[DFT (PBEsol)] GaGe2Sb (I-42d): bulk modulus B = 56 GPa
[DFT (PBEsol)] Pb7Se4Te3 (R3m) (remark: doubtful): CBM effective mass = 0.12 m_e
[SevenNet-0 (machine-learned potential)] Nb11Ru (Immm): bulk modulus B = 171 GPa
[DFT (PBEsol)] LaNiGe2 (R-3m): ΔEf = -0.74 eV atom⁻¹
[DFT-LDA] RaPbSO6 (P312): mean atomic volume = 14.6 A^3/atom
[r2SCAN meta-GGA] BaCuGe3 (I4mm): mean atomic volume = 21.2 A^3/atom
[HSE06 hybrid DFT] MnIrPtAu (Pmmm), with the lattice vectors of TiIrPtAu: softest optical mode frequency at q = 0 (negative if unstable) = 87.14 cm^-1
[DFT-LDA] Ti2VSi6 (C222): electronic density of states near the Fermi level (within about 0.2 eV) = 0.351 states/eV per atom
[PET-OMAD-S (machine-learned potential)] Ti6Al3CN2 (C2/m): bulk modulus B = 131 GPa
[r2SCAN meta-GGA] ZrMoSi2 (P21/m): electronic density of states near the Fermi level (within about 0.2 eV) = 0.405 states/eV per atom
[r2SCAN+SOC] YCuBC (P4/nmm): mean atomic volume = 12.6 A^3/atom
[HSE06 hybrid DFT] MgGeP2 (I-42d), +2% biaxial strain in the (100) plane (remark: without LO-TO splitting): top zone-centre optical mode = 383 cm^-1
[rigid-ion Morse (force field)] Sr3Sc2O6 (I4/mmm), +2.4% biaxial strain in the (001) plane: E(ε) − E(0) = 14.74 meV per atom, half-trace of the in-plane stress tensor (compression negative) = 6.026 GPa
[rSCAN] NbVCo2Sb2 (P-4m2): total magnetic moment per atom = 0.33 μB per atom
[HSE06 hybrid DFT] Ti2NbAl9 (Fmmm): electronic density of states near the Fermi level (within about 0.4 eV) = 0.269 states/eV per atom, arithmetic mean of the Voigt and Reuss shear moduli = 104.4 GPa, Young's modulus (Voigt–Reuss–Hill average) = 243.7 GPa, highest phonon frequency at q = 0 for the cell used in the calculation = 383.5 cm^-1, energy relative to the composition-weighted average of TiAl3 and NbAl3 in their I4/mmm forms = 0.869 meV per atom, isotropic Poisson ratio (VRH) = 0.167
[r2SCAN meta-GGA] NaCl-type ScS, [001] axis strained uniaxially by -0.75%: theoretical density = 3.643 g cm⁻³, average nearest-neighbor distance = 2.585 Å, shortest bond length from Sc to its first coordination sphere = 2.585 Å, longest Sc bond length in the first coordination shell = 2.606 Å, average transverse strain = 0.072 %; vs measured: unstrained ScS (Fm-3m): density 3.59 g/cm³ (pycnometry)
[MACE-MPA-0 (machine-learned potential)] MnGa2In6 (P-62m) (remark: doubtful: it relaxed to a cell whose proportions differ from the given one's by over 8%): bulk modulus B = 37 GPa
[HISS] Y3InO (Pm-3m): mean atomic volume = 21.6 A^3/atom
[v2-sregTM] SrCuGaN (P4/nmm) (remark: doubtful): electronic density of states near the Fermi level (within about 0.2 eV) = 0.292 states/eV per atom
[HSE06 hybrid DFT] LiLuOS (P4/nmm), with the lattice vectors of LiLaOS: theoretical VBM–CBM gap = 3.58 eV
[DFT (PBEsol)] Zr2MgAl (Pmmm): electrical resistivity at 300 K = 32.0 uOhm cm
[HSE06 hybrid DFT] delafossite AgAlO2 (R-3m), +0.75% biaxial strain in the (10-10) plane: theoretical VBM–CBM gap = 2.74 eV; vs measured: unstrained AgAlO2 (R-3m): optical gap 3.6 eV (powder, diffuse reflectance)
[DFT-LDA] AuAgCu (I4mm): electronic density of states near the Fermi level (within about 0.2 eV) = 0.292 states/eV per atom, average vF = 10.60 10⁵ m/s
[DFT (PBEsol)] YZrBi (I4/mmm): electronic density of states near the Fermi level (within about 0.2 eV) = 0.933 states/eV per atom, arithmetic mean of the Voigt and Reuss shear moduli = 38.75 GPa, Young's modulus (Voigt–Reuss–Hill average) = 100.2 GPa, elastic stiffness constant C11 = 111.6 GPa, elastic stiffness constant C12 = 74.75 GPa, elastic stiffness constant C13 = 49.15 GPa